Simulation summary

Task: estimate the r²SCAN result for Fe4CoSiB2 (No. 140).
Answer: net moment 1.27 μB/atom
As measured, Fe4CoSiB2 (alloy, tetragonal Cr5B3 type, I4/mcm) has a saturation moment per atom of 0.905 μB (5 K, SQUID magnetometry).